Calculated properties

1. Ti2CN (space group P4/mmm), (110) surface, 4.2 Å film: GGA-PBEsol mean nearest-neighbour distance 2.060 Å, slab thickness d between the centres of the outermost atoms 2.212 Å, shortest interatomic distance d_min 2.026 Å
2. C₂HfSi(11-20) surface (space group R3m), 8.3 Å thick: MACE-MPA-0+D3(BJ) (machine-learned potential) surface formation energy 1.33 J/m²
3. HfS₄Sn, (110) surface slab, slab thickness ca. 8 Å, Miller indices {100} referred to the underlying cubic lattice: HSE06@PBE ionization energy 6.75 eV
4. Bi₂InTl (space group Pmma): GGA-PBEsol lattice parameter along the a axis 4.826 Å, cell length b 5.043 Å, cell parameter along the c axis 9.616 Å, density 10.46 g/cm^3, mean nearest-neighbour distance 3.387 Å, shortest interatomic distance d_min 3.367 Å
5. InRbTe₂, (101) surface slab, about 8 Å thick, with cesium in place of the outermost rubidium: rVV10 computed band-gap energy 1.27 eV
6. GeSi (space group Cm), neutral silicon-on-germanium antisite defect (SiGe) (site 1 of 5), in the germanium-rich limit, using a cell of 30 atoms: GGA-PBE formation energy E_f -0.06 eV
7. Ge₂Si₆VW₃ (space group C2/m), gallium substitutional on silicon (Ga_Si) (next to 1 Ge, 4 Si, 3 V and 2 W), 1 out of 18: GGA-PBEsol lattice parameter along the a axis 7.928 Å, cell length b 4.548 Å, cell parameter along the c axis 9.079 Å, mean distance between the dopant and its 10 nearest neighbours 2.651 Å, volumetric strain based on volume per atom 0.544 %
8. Cl₃Y (space group Pm-3m): r²SCAN lattice parameter along the a axis 5.261 Å, density 2.227 g/cm^3, mean nearest-neighbour distance 2.630 Å, average distance d_avg from Y to the 6 nearest atoms 2.630 Å; vs experiment: Cl3Y (C2/m): density 2.67 g/cm³
9. HfSe₈Sn₃ (space group P-3m1), two-dimensional crystal, 1L: optB88-vdW ionization energy 6.20 eV
10. AlBP₂(11-20) surface (space group P3m1), 7.0 Å thick: GGA-PBEsol surface formation energy 0.69 J/m²
11. Ga₈Se₇Te (space group P3m1), neutral selenium vacancy (VSe) (site 1 of 7), supercell size: 48 atoms, reference: pure elements: PBE+D3(BJ) formation energy E_f 2.97 eV
12. Ge₂S₅Sc₂ (space group P-3m1): HSE computed minimum direct band gap 1.376 eV
13. HgSeTe₂Zn₂ (space group Imm2): PET-MAD-S 1.6 (machine-learned potential) frequency of the lowest Γ-point optical mode (negative values denote imaginary frequencies) 33.11 cm⁻¹
14. CsKNiF6 (space group F-43m), neutral K vacancy, 36-atom cell: GGA-PBEsol cell spin magnetic moment 1.002 μ_B, maximum atom-resolved spin moment 0.128 μ_B
15. CsCl-type AuLu: GGA-PBE lattice parameter along the a axis 3.538 Å; vs experiment: a = 3.495 Å (diffraction)
16. GeSn (space group P-3m1): SCAN electronic DOS in a window of about ±0.4 eV centered on the Fermi energy 0.070 states/eV per atom
17. PtS₂Se₂Zr (space group Pm), two-dimensional crystal, 1L: PBE0@PBE computed minimum direct band gap 2.490 eV
18. Al₂CS(11-20) surface (space group R3m), 3.4 Å thick: GGA-PBEsol ionization energy 4.86 eV
19. GeSi₂ (space group P-3m1), neutral interstitial fluorine atom (Fᵢ), in the silicon-rich limit, using a cell of 24 atoms: GGA-PBEsol formation energy E_f -1.62 eV
20. IrNiSi₂, (010) surface slab, film thickness ~12 Å, plane indexed on the ordered lattice, Co replacing the outermost Ir atoms: GGA-PBE computed band-gap energy 0.00 eV
21. Cu₁₀HfSr (space group P6/mmm), neutral copper vacancy (VCu) (site 3 of 3), 36-atom simulation cell: r²SCAN (remark: doubtful) cell spin magnetic moment 0.003 μ_B, maximum atom-resolved spin moment 0.000 μ_B
22. AlAs, neutral aluminum-on-arsenic antisite defect (AlAs), in the arsenic-rich limit, using a cell of 54 atoms: GGA-PBEsol (remark: doubtful: it includes the strain energy of another functional's geometry) formation energy E_f 4.58 eV
23. ZrTiO4 (space group I-4m2), In substituting for Ti, 1 in 5: GGA-PBE computed largest energy gap near the Fermi level 2.671 eV, computed HOMO-LUMO energy gap ΔEHL 0.000 eV; vs experiment: undoped ZrTiO4 (alloy, Pbcn): band gap 3.65 eV (diffuse reflectance at room temperature)
24. NiSeTe(11-20) surface (space group P3m1), 3.7 Å thick: r2SCAN+rVV10 (remark: doubtful: it includes the strain energy of another functional's geometry) surface formation energy 0.59 J/m²
25. IrPd₂PtSi₄ (space group Pm): r2SCAN+SOC electronic DOS in a window of about ±0.4 eV centered on the Fermi energy 0.223 states/eV per atom
26. In3AlO6 (space group R3), W substituting for In (site 1 of 3), 1 in 12: DFT-LDA (remark: doubtful: the moment doesn't fit the electron count, so bands are partly filled on this k-mesh) cell spin magnetic moment 2.463 μ_B, maximum atom-resolved spin moment 1.599 μ_B
27. Si3Ge5 (space group P-43m): GGA-PBE empirical Vickers hardness estimate 7.995 GPa, longitudinal sound velocity vl (polycrystalline) 5.862 km s⁻¹, polycrystalline transverse sound velocity 3.584 km s⁻¹, ΘD (elastic) 417.1 K
28. As₂C₂Te (space group P-3m1): PBE+D3(BJ) electronic DOS in a window of about ±0.4 eV centered on the Fermi energy 0.236 states/eV per atom
29. As₅B₂In₄P (space group P1): PET-OMAD-S (machine-learned potential) volume 22.0 Å³ per atom
30. In₂SSe₂, lead substitutional on indium (PbIn) (next to 1 S and 3 Se) in a sheet, 25% Pb doping: GGA-PBE (remark: doubtful) work function 5.71 eV
31. CuIn₂(0 1 0) surface (space group C2/m), 7.1 Å thick: GGA-PBE work function 4.10 eV
32. Fe₃Mn (space group Pm-3m): GGA-PBEsol (remark: doubtful) electronic DOS in a window of about ±0.4 eV centered on the Fermi energy 1.565 states/eV per atom